Computed values

monoclinic CaSb2F12 (space group #5) was studied in r2SCAN+D4, where its calculated min. direct gap equals 5.874 eV.
Within HSE06, the (11-20) surface of rhombohedral KLuO2 (space group #166) (film 8.4 angstroms in thickness) is found to have a calculated min. direct gap of 3.222 eV.
Within PBEsol, the (010) surface of monoclinic Mg5CdS6 (space group #12) (film 11.1 angstroms in thickness) is found to have a calculated min. direct gap of 1.479 eV.
A 2D sheet of hexagonal KPb2C2O6F (space group #194) (1L) was studied in TASK, where its calculated min. direct gap equals 4.558 eV. Experiment gives bulk KPb2C2O6F (P63/mmc) a band gap of 3.9 eV (UV-vis absorption edge).
A 2D sheet of monoclinic Pt3TeS2Se3 (space group #8) (1L) was studied in HSE12, where its calculated min. direct gap equals 2.150 eV.
Within r²SCAN, the (100) surface of tetragonal PbCdZn2Se4 (space group #82) (film 9.2 angstroms in thickness) is found to have a calculated min. direct gap of 2.508 eV.
orthorhombic BiSF (space group #62) was studied in LDA (VWN), where its calculated min. direct gap equals 1.837 eV.
Within HSE06+D3, orthorhombic Sc2O2ClBr (space group #25) is found to have a calculated min. direct gap of 5.015 eV.
The (010) surface of YScIn2N4 (space group P21/m) (8.3 Å film) was studied in HISS, where its calculated min. direct gap equals 1.334 eV.
Within HSEsol, the (100) surface of perovskite BiInO3 (space group #33) (film 6.0 angstroms in thickness) is found to have a calculated min. direct gap of 3.749 eV.
Within r²SCAN, the (11-20) surface of rhombohedral AgF2H (space group #166) (film 7.4 angstroms in thickness) is found to have a calculated min. direct gap of 2.353 eV.
The (100) surface of Y2Ge3N4O3 (space group P-421m) (3.9 Å film) was studied in HSEsol, where its calculated min. direct gap equals 2.964 eV.